Task: estimate the r2SCAN+U result for monoclinic SnV2O6 [C2/m, no. 12].
Answer: V/N 10.5 Å^3/atom

Task: estimate the r2SCAN+rVV10 result for tetragonal ZnAl2Te4 [I-4, no. 82].
Answer: V/N 30.4 Å^3/atom

Q: What does r2SCAN meta-GGA give for orthorhombic BaNi2Cu3 [Cmcm, no. 63]?
A: The V/N is 16.5 Å^3/atom.

Task: estimate the r2SCAN meta-GGA result for Heusler Pd2MnAl [Fm-3m].
Answer: V/N 14.5 Å^3/atom

Task: estimate the r2SCAN meta-GGA result for Rb2Al2O(OH)6 [Aea2].
Answer: V/N 11.9 Å^3/atom

Task: estimate the r2SCAN+rVV10 result for monoclinic Ba3BiO6 [P21/c, no. 14].
Answer: V/N 18.1 Å^3/atom

Q: What does r2SCAN+rVV10 give for rhombohedral ZnIn2SnO6 [R3, no. 146]?
A: The V/N is 11.9 Å^3/atom.

Task: estimate the r2SCAN meta-GGA result for RuIr3O8 [Immm].
Answer: V/N 10.6 Å^3/atom

Task: estimate the r2SCAN meta-GGA result for tetragonal Ti5TaOs4 [P4/mmm, no. 123].
Answer: V/N 15.2 Å^3/atom

In the lab, BaFe2O4 (Cmc21) shows a volume of 15.40 Å³/atom (diffraction).
Task: estimate the r2SCAN meta-GGA result for orthorhombic BaFe2O4 [Cmc21, no. 36].
Answer: V/N 15.4 Å^3/atom

Q: What does r2SCAN meta-GGA give for orthorhombic Ag3PSe4 [Pmn21, no. 31]?
A: The V/N is 24.4 Å^3/atom.

Task: estimate the r2SCAN meta-GGA result for cubic LiTl2GaF6 [Fm-3m, no. 225].
Answer: V/N 13.8 Å^3/atom